{"compound": "bcc In", "method": "DFT-PBE", "DOS within ~0.4 eV of EF [states/eV per atom]": 0.477}
{"compound": "Ba3Ti2SnO9", "space_group": "Cmmm", "system": "-1% biaxial strain in the (001) plane", "method": "DFT-PBE", "calculated minimum direct band gap [eV]": 2.329}
{"compound": "ordered In₀.₇₅Ga₀.₂₅S", "space_group": "Pm", "system": "lattice fixed to that of In₃GaSe₄", "method": "r2SCAN+D3(BJ)", "calculated minimum direct band gap [eV]": 0.911}
{"compound": "Cr1 O6 Sr2 Ti1", "space_group": "P4/mmm", "method": "PET-OMat-S (machine-learned potential)", "cell volume per atom [Å3/atom]": 12.0}
{"compound": "CsCl-type RbCl", "system": "(111) biaxial strain, ε = +3%", "method": "GW (G0W0@PBE)", "calculated band-gap energy [eV]": 7.39, "experimental value": "unstrained RbCl (Fm-3m): band gap 8.3 eV"}
{"compound": "Co1 Ge2 Ni3 Si2", "space_group": "Pm", "method": "PET-OMat-S (machine-learned potential)", "remark": "without LO-TO splitting", "highest phonon wavenumber at q = 0 (without LO–TO splitting) [1/cm]": 391}
{"compound": "Bi1 Sb1 Se1 Te2", "system": "two-dimensional (2D) nanosheet, εxx = +3%, other strain components zero, x ∥ shortest lattice vector", "method": "DFT-r2SCAN", "ionization energy [eV]": 5.39}
{"compound": "C8 Rb1", "space_group": "Fddd", "system": "-0.75% uniaxial strain parallel to [010]", "method": "PET-OMAD-S (machine-learned potential)", "strain energy [meV atom⁻¹]": 1.428, "uniaxial stress (tension positive) [GPa]": -4.497}
{"compound": "K1 La1 O3 Pd1", "space_group": "C2/m", "system": "(010) biaxial strain, ε = +0.8%", "method": "DFT-PBE", "largest Pd–ligand distance in the first coordination shell [Å]": 2.098, "lattice strain Δd/d0 of the (010) planes [%]": -0.312}
{"compound": "O3 Sr1 Zr1", "space_group": "Imma", "method": "SevenNet-l3i5 (machine-learned potential)", "ΔHf [eV atom⁻¹]": -3.24, "experimental value": "O3 Sr1 Zr1 (orthorhombic perovskite, Pnma): formation enthalpy -1768 kJ/mol (powder, 298.15 K, emf third-law analysis combined with binary oxide data)"}
{"compound": "Au5 Ni3", "space_group": "P4mm", "method": "DFT-PBEsol", "net magnetic moment μ [μB/atom]": 0.12}
{"compound": "Pt1 S4 Ti1", "space_group": "C2/m", "system": "lattice fixed to that of ZrPtS₄", "method": "DFT-r2SCAN", "hole effective mass mh* harmonically averaged over directions [mₑ]": 0.946}